Sn<sub>2</sub>TaS<sub>2</sub> (R3m) | DFT-PBE | density: 7.04 g/cm³ | energy above competing phases: 54 meV/atom | cohesive energy: 4.76 eV/atom | states at Fermi level: 0.53 per eV per atom
CaSiF6 (Fm-3m) | hybrid DFT (HSE06) | calculated least direct gap: 9.72 eV
BaCuScTe<sub>3</sub> (Cmcm) | hybrid DFT (HSE06) | calculated band gap: 0.90 eV
Tl4CaF6 (R-3) | DFT (r2SCAN) | volume: 21.7 Å³/atom
ZrGeAs (P4/nmm) | DFT-PBEsol | resistivity at 300 K of a square wire 8 nm wide: 30.0 μΩ cm
HgGaCl<sub>4</sub> (P-1) | the Bethe-Salpeter equation (on r²SCAN's bands) | total oscillator strength of the first bright exciton: 1.17 per nm³ | height of the lowest singlet exciton above the lowest triplet: 797.3 meV | binding energy of the lowest singlet exciton by the Bethe-Salpeter equation: 1.092 eV | height of the first bright exciton above the lowest singlet: 0.000 meV
LiBO2 (Pca21) | r²SCAN, of the electrons alone, at long wavelengths | refractive index: 1.611 | birefringence: 0.085
BaHo2O4 (Pnma) | r²SCAN, Reuss's bound at 300 K | Reuss bulk modulus at 300 K by r2SCAN: 124.7 GPa
magnesium orthostannate (Cmmm) | hybrid DFT (HSE06) | calculated least direct gap: 5.20 eV | density: 4.73 g/cm³ | energy above competing phases: 123 meV/atom [lab value: Mg2SnO4 (Fd-3m): density 4.74 g/cm³]
PbGa2O4 (Ama2) | DFT (r2SCAN) | density-of-states mass of the electrons: 2.50 mₑ | electron mass in the lightest direction: 0.76 mₑ | electron mass in the heaviest direction: 9.57 mₑ | electrons' distance to the next band at their edge: 1.36 eV | density-of-states mass of the holes: 7.28 mₑ | hole mass in the lightest direction: 1.21 mₑ
BaCdS<sub>2</sub> (Pnma) | DFT (r2SCAN) | least direct gap in r2SCAN, from whose bands the model starts: 2.22 eV
LiBaBS<sub>3</sub> (P2<sub>1</sub>/c) | r²SCAN+rVV10 | volume: 21.2 Å³/atom [lab value: volume 21.44 Å³/atom (diffraction)]
wurtzite-stannite copper zinc germanium sulfide | r²SCAN+rVV10 | formation energy: -0.56 eV/atom
Na2CdPb (F-43m) | anisotropic Eliashberg theory in PBEsol | superconducting temperature by anisotropic Eliashberg theory: 0.0 K
ZrCoBi (F-43m) | DFT (r2SCAN) | density: 10.09 g/cm³ | energy above competing phases: -94 meV/atom | cohesive energy: 4.65 eV/atom
TiZn<sub>7</sub> (Fm-3m) | DFT (r2SCAN) | volume: 14.7 Å³/atom
HoTl<sub>3</sub>In<sub>4</sub> (P4/mmm) | DFT (r2SCAN) | density: 9.59 g/cm³ | states at Fermi level: 0.455 per eV per atom
sodium magnesium phosphate (P2<sub>1</sub>/c) | DFT (r2SCAN) | magnetic moment: 0.00 μB/atom
rubidium auride (P4<sub>2</sub>/nmc) | DFT (r2SCAN) | density: 6.40 g/cm³ | energy above competing phases: 12 meV/atom | cohesive energy: 2.40 eV/atom | states at Fermi level: 0.41 per eV per atom [lab value: RbAu (CsCl type, Pm-3m): density 6.78 g/cm³]
LuSeCl (Pmmn) | r²SCAN+D4 | lowest optical vibration at Γ: 56 cm⁻¹ | highest vibration at Γ, with the longitudinal shift: 256 cm⁻¹
ScGa<sub>2</sub>AsO<sub>6</sub> (P-3) | r²SCAN+D4 | calculated band gap: 4.04 eV
palladium diantimonide (Pnnm) | DFT (r2SCAN) | formation energy: -0.34 eV/atom
HfSnS<sub>3</sub> (Cmc2<sub>1</sub>) | DFT (r2SCAN) | electronic permittivity by r2SCAN: 9.37
layered perovskite potassium tetrafluorozincate | r²SCAN, of the electrons alone, at long wavelengths | refractive index: 1.449 | birefringence: 0.008
KTlCl2 (P4/mmm) | hybrid DFT (HSE06) | calculated band gap: 4.39 eV
CoZrCl<sub>7</sub> (C2/m) | the Bethe-Salpeter equation (on r²SCAN's bands) | binding energy of the lowest singlet exciton by the Bethe-Salpeter equation: 2.043 eV | height of the lowest singlet exciton above the lowest triplet: 594.4 meV
LiZn<sub>3</sub>BO<sub>5</sub> (P2<sub>1</sub>) | DFT (r2SCAN) | formation energy: -1.98 eV/atom
CaCrN<sub>2</sub> (I-42d) | DFT (r2SCAN) | largest atomic moment: 1.67 μB | magnetisation: 0.45 T | lead of parallel spins over the best other order: 50 meV per magnetic atom
orthorhombic TiNiSi | DFT (r2SCAN) | spin polarisation of the current, negative for the minority spin: 0.0 % | lowest plasma frequency of any direction: 0.86 eV | highest plasma frequency of any direction: 1.22 eV | resistivity times mean free path: 112.7 10⁻¹⁶ Ω m² | resistivity times mean free path, along the best axis: 81.8 10⁻¹⁶ Ω m² | resistivity times mean free path, along the worst axis: 144.0 10⁻¹⁶ Ω m²
UScC<sub>2</sub> (R-3m) | DFT (r2SCAN) | largest atomic moment: 0.82 μB | magnetisation: 0.00 T | size of the spin polarisation at Fermi level: 0.0 % | lead of parallel spins over the best other order: -7.6 meV per magnetic atom
HBO2 (Cc) | DFT (r2SCAN) (remark: without LO-TO splitting) | highest zone-center phonon: 3229 cm-1
NaSbTe<sub>2</sub> (P6<sub>3</sub>/mmc) | HSE06 with spin-orbit coupling | calculated band gap: 0.70 eV [lab value: NaSbTe2 (alloy, Fm-3m): band gap 0.47 eV]